[PBE] AsEuPZn₂ (P3m1, #156): magnetization M = 1.40 μB per atom
[rev-vdW-DF2] matlockite-type BiBrO: calculated lowest direct band-gap energy E_dir = 2.285 eV [measured: smallest direct gap = 3.0 eV (293 K, optical absorption)]
[LDA] IIn, two-dimensional crystal, +0.5% in-plane uniaxial strain perpendicular to the shortest lattice vector: calculated E_gap = 1.78 eV
[MACE-MPA-0 (machine-learned potential)] CdPbSSe (R3m, #160), -1% [0001] uniaxial strain: cell volume per atom = 25.1 Å3/atom
[PET-MAD-S 1.6 (machine-learned potential)] Ir₃SeTe₅ (Cm, #8), biaxially strained by +0.8% in the (010) plane: strain energy per atom = 1.500 meV/atom, avg. in-plane stress (+ = tension) = 1.287 GPa
[r2SCAN+rVV10] 1T-TaSe2 (P-3m1), -1.5% biaxial strain in the (0001) plane: lowest Γ-point phonon frequency excluding acoustic modes (imaginary reported as negative) = 151.1 cm-1
[PBE] CdMgO₄Zn₂ (Amm2, #38), -1% [100] uniaxial strain: lattice constant a = 3.321 angstrom, lattice parameter b = 8.029 angstrom, lattice parameter c = 8.402 angstrom, crystal density = 4.914 g/cc, mean nearest-neighbour distance = 2.012 angstrom, shortest Zn nearest-neighbour distance = 1.992 angstrom
[HSE06] Sb₂SeTe₂, two-dimensional crystal, biaxially strained in plane by +1.5% (remark: doubtful): ionization potential (IP) = 5.29 eV
[GFN1-xTB (tight binding)] 4H-CSi, biaxially strained by -0.75% in the (0001) plane: cell volume per atom = 11.2 Å3/atom [measured: unstrained CSi (R3m): volume = 10.33 Å³/atom (diffraction)]
[r2SCAN] O₃ScY (R3̄, #148): lattice constant a = 5.551 angstrom, lattice parameter c = 14.73 angstrom, crystal density = 4.610 g/cc, mean nearest-neighbour distance = 2.117 angstrom, minimum nearest-neighbour distance for Sc = 2.093 angstrom [measured: O3ScY (perovskite, Pnma): density = 4.931 g/cm³ (from unit-cell volume)]
[r2SCAN] AlN (P6₃/mmc, #194), initial structure: NiAs type: calculated lowest direct band-gap energy E_dir = 5.859 eV [measured: AlN (F-43m): smallest direct gap = 5.93 eV (film, spectroscopic ellipsometry)]
[SevenNet-l3i5 (machine-learned potential)] Al₉EuNiPd (P6̄m2, #187): cell volume per atom = 18.2 Å3/atom
[PBE] B₆Ni₂₀Sc₃ (Fm3̄m, #225): lattice constant a = 10.62 angstrom [measured: a = 10.585 Å (W2Cr21B6 type (tau))]
[r2SCAN] OsSbTi (P31m, #157): N(E) within ~0.2 eV of E_F = 0.538 states/eV per atom
[PBE] Cl₂P₂TiZr, two-dimensional crystal, biaxially strained in plane by +0.5% (remark: doubtful): work function Φ = 5.56 eV
[PBE] InN₈Sc₆Y (Cmmm, #65): cell volume per atom = 12.1 Å3/atom
[MACE-MPA-0 (machine-learned potential)] HfMoTiO6 (Imm2): cell volume per atom = 10.4 Å3/atom
[TPSS] CrNbO₄ (I4̄m2, #119): maximum spin magnetic moment on a single atom = 2.779 μB
[PBEsol] GePbCSn (Pmm2): crystal density = 7.395 g/cc, mean nearest-neighbour distance = 2.348 angstrom, lattice constant a = 3.571 angstrom, lattice parameter b = 4.245 angstrom, lattice parameter c = 6.082 angstrom, average Pb-site bond length (2 nearest neighbors) = 2.389 angstrom
[HSE06] PbS₃V (P6₃/mmc, #194): magnetization M = 0.20 μB per atom
[PBEsol] V3CrO8 (Cmmm): longest center-to-vertex distance in the Cr coordination polyhedron = 1.924 angstrom
[LDA] FIn₂Sb (P6̄m2, #187): E_f = -0.71 eV atom⁻¹
[PBE] alpha-GaPO4 (P3121): cell volume per atom = 13.6 Å3/atom [measured: volume = 12.74 Å³/atom (293 K, diffraction)]
[PET-OMAD-S (machine-learned potential)] HfO2 (P42/nmc): cell volume per atom = 10.9 Å3/atom [measured: HfO2 (P21/c): volume = 11.53 Å³/atom (diffraction)]
[SevenNet-0 (machine-learned potential)] GeSi₅ (Pmma, #51), at p = 4.5 GPa: cell volume per atom = 19.9 Å3/atom
[PET-MAD-S 1.6 (machine-learned potential)] HgTe₂Zn (R3m, #160): arithmetic mean of the Voigt and Reuss shear moduli = 17.52 GPa, polycrystalline Young's modulus (Hill) = 46.23 GPa, C11 = 67.35 GPa, C12 = 29.26 GPa, C13 = 27.51 GPa, C33 = 81.70 GPa
[PBE] NbO₈TiW₂ (Pmmm, #47) (remark: without LO-TO splitting): highest phonon wavenumber at q = 0 (without LO–TO splitting) = 706 cm-1
[SevenNet-0 (machine-learned potential)] RuCoSi4 (P4/mmm): E_f = -0.43 eV atom⁻¹
[PBE] Co₃Hf₃Ni (R3̄, #148): calculated lowest unoccupied minus highest occupied band energy on the Brillouin-zone sampling grid (can exceed the band gap, 0 if smaller than 0.1 eV) = 0.00 eV
[LDA] ZrMoO5 (I4mm), at 12 GPa: calculated E_gap = 0.98 eV
[LDA] NbRu₂Ti (Fm3̄m, #225): lowest Γ-point phonon frequency excluding acoustic modes (imaginary reported as negative) = 181.6 cm-1
[PET-MAD-S 1.6 (machine-learned potential)] CuF₄Sb (Cmmm, #65), at p = 2 GPa: cell volume per atom = 14.5 Å3/atom